DFT results

ScSbSe2S (Pnma); r²SCAN; computed band gap: 1.71 eV
RbAu (Pm-3m); r²SCAN; theoretical density: 6.79 g/cc; energy relative to competing phases: 23 meV per atom; vs experimental value: density 6.78 g/cm³ (CsCl type)
ErGa (Cmcm); r2SCAN+rVV10 (remark: 4f moments left out); site magnetic moment (max.): 0.08 μB; μ_0M_s: 0.06 T; spin polarization ratio at the Fermi energy (absolute value): 35 %; energy advantage of parallel spin alignment over the best alternative arrangement: 7 meV per magnetic atom; vs experimental value: ordered moment 8.7 μB (for Er, 3 K, high-resolution neutron powder diffraction)
Ir2SnSb4Te (Pnnm), (010) face; r²SCAN; γ_surf: 0.94 J/m²
K3Mo4O12 (Im-3m); r²SCAN; reflectance difference between polarizations at 633 nm: 0 points; imaginary part of the interband dielectric function averaged over 800–2500 nm: 0.6; mean absorption cross section per unit volume of a small sphere in water at wavelengths from 700 to 1350 nm: 43.8 μm² per μm³; mean absorption cross section per unit volume of a small sphere in water at wavelengths from 400 to 700 nm: 3.3 μm² per μm³
HfTi2B6 (R-3m), spin-orbit: if heavy; the Boltzmann equation for a metal (r2SCAN, scaled by Ziman's formula, with PBEsol's spin-orbit correction); electron-phonon resistivity at 77 K in the Ziman approximation: 0.28 micro-ohm cm
ZrBeGe (P63/mmc), spin-orbit: if heavy; r²SCAN; electrical resistivity due to phonon scattering at room temperature in the direction of highest conductivity (r²SCAN plus any spin-orbit coupling correction): 16.14 micro-ohm cm; resistivity anisotropy ρ_max/ρ_min (r2SCAN, with any spin-orbit correction): 1.00; phonon-limited resistivity at 77 K from the Ziman formula (r2SCAN, including any spin-orbit correction): 1.68 micro-ohm cm; relative increase in electron-phonon resistivity with temperature at room temperature in r²SCAN (spin-orbit correction included, if any): 0.411 % per K; τ_Drude (300 K, r2SCAN, SOC-corrected where applicable): 49.8 fs; unscreened free-carrier plasma energy (r2SCAN meta-GGA, any SOC correction included): 2.47 eV
Sr2SiO4 (Pnma); r²SCAN; κL along a at room temperature (BTE, r2SCAN): 4.39 W m⁻¹ K⁻¹; component of the lattice thermal conductivity tensor along b at room temperature (DFT-r2SCAN, BTE): 3.01 W m⁻¹ K⁻¹; lattice thermal conductivity along the c axis at room temperature (BTE, r2SCAN): 4.25 W m⁻¹ K⁻¹; phonon MFP at 50% of cumulative κL at room temperature from the Boltzmann transport equation with r2SCAN: 41.7 nm; isotope-pure κph at room temperature, averaged over directions (BTE, r2SCAN): 3.94 W m⁻¹ K⁻¹; four-phonon scattering rate of heat-carrying phonons normalized to their total rate at room temperature (Boltzmann equation, r2SCAN functional): 5.0 %
Ba3MgTe2S3 (P63/m), temperature: 600, bands: hse06, doping: 19; Boltzmann transport at a constant relaxation time (r2SCAN's bands fitted to HSE06's, with spin-orbit coupling); Seebeck coefficient at 600 K and a hole concentration of 10¹⁹ cm⁻³ in the constant relaxation time approximation: 439 μV/K; hole inertial (conductivity) effective mass at 600 K for p = 10¹⁹ cm⁻³: 0.94 mₑ; Fermi surface complexity factor at a hole concentration of 10¹⁹ cm⁻³ and 600 K: 2.3; peak thermoelectric power factor (PF) for holes at 600 K with a constant relaxation time of 10 fs: 20.1 μW/(cm K²); p-type PF_max (best axis, 600 K, τ = 10 fs): 59.7 μW/(cm K²); p-type PF_best/PF_worst at 600 K and the optimal doping for the best axis: 141.1
Sc8Zn3B12 (Imm2); r²SCAN; bulk modulus B: 142 GPa
NbRe4N3 (P-6m2); r²SCAN; magnetic moment per atom: 0.00 Bohr magnetons per atom
LiNi2Al (I4/mmm); r²SCAN; ρ(300 K): 4.0 micro-ohm cm